Computed values

orthorhombic KYCdO3 [Cmcm] / r2SCAN+rVV10 / volume 18 Å³/atom
monoclinic BaCoO3 (barium cobaltite) [C2/c] / r2SCAN+U / volume 13 Å³/atom; vs measured: BaCoO3 (P-6m2): volume 13.11 Å³/atom (diffraction)
tetragonal Mg4PtAu [I4/mcm] / GGA-PBE / volume 20 Å³/atom
rhombohedral VCl3 (vanadium(III) chloride) [R-3c] / r2SCAN+rVV10 / volume 21 Å³/atom; vs measured: VCl3 (R-3): volume 22.62 Å³/atom (diffraction)
tetragonal Gd2Cu2InH2 [P4/mbm] / r²SCAN / volume 16 Å³/atom
ZnPtF6 [R-3] / r²SCAN / volume 12 Å³/atom; vs measured: volume 12.37 Å³/atom (diffraction)
trigonal Cs2PoCl6 [P-3m1] / r2SCAN+rVV10 / volume 32 Å³/atom
triclinic S8O (cyclooctasulfur monoxide) [P-1] / r2SCAN+D4 / volume 24 Å³/atom; vs measured: S8O (Pca21): volume 23.66 Å³/atom (diffraction)
PbMnO3 [R3] / r2SCAN+U / volume 13 Å³/atom
Na6Si2O7 [P1] / r²SCAN / volume 13 Å³/atom
monoclinic BaFeTeO6 [C2/c] / r2SCAN+U / volume 15 Å³/atom
rhombohedral KCd3InO5 [R3m] / r²SCAN / volume 14 Å³/atom
rhombohedral HfNCl (hafnium nitride chloride) [R-3m] / GGA-PBE / volume 19 Å³/atom
trigonal Co3Be2Si [P-3m1] / r²SCAN / volume 9 Å³/atom
hexagonal Mn3Cu3SiP2 [P-62m] / r²SCAN / volume 13 Å³/atom
rhombohedral Ru4SbTe7 [R3] / vdW-DF-cx / volume 22 Å³/atom
tetragonal Mn2Co4GeSi [P4/mmm] / GGA-PBE / volume 11 Å³/atom
tetragonal KF2 [P4/mmm] / GGA-PBE / volume 20 Å³/atom
MnOs2O6 [R3] / r2SCAN+U / volume 11 Å³/atom
tetragonal Ti2Tc [I4/mmm] / GGA-PBEsol / volume 15 Å³/atom
Li2MgZn [F-43m] / GGA-PBE / volume 17 Å³/atom
tetragonal CsAlGeO4 [I-4] / GGA-PBE / volume 19 Å³/atom
trigonal Pd2P2O7 (palladium pyrophosphate) [P-31m] / r²SCAN / volume 13 Å³/atom
trigonal Ni3TeI5 [P31m] / r²SCAN / volume 31 Å³/atom
hexagonal Ni6CuB3 [P63mc] / GGA-PBE / volume 9 Å³/atom
cubic Ti4Fe3Ir [Im-3m] / r²SCAN / volume 14 Å³/atom
cubic Cs2RbAlBr6 [Fm-3m] / r2SCAN+rVV10 / volume 36 Å³/atom
LaYV2O8 [I-4m2] / r²SCAN / volume 14 Å³/atom
cubic MgTi3CN3 [Pm-3m] / r²SCAN / volume 10 Å³/atom
triclinic Li2Mg5Ni3O10 [P-1] / r²SCAN / volume 9 Å³/atom
orthorhombic FeF2·2H2O [Immm] / r2SCAN+rVV10 / volume 9 Å³/atom
orthorhombic KNaS [Pnma] / r2SCAN+rVV10 / volume 24 Å³/atom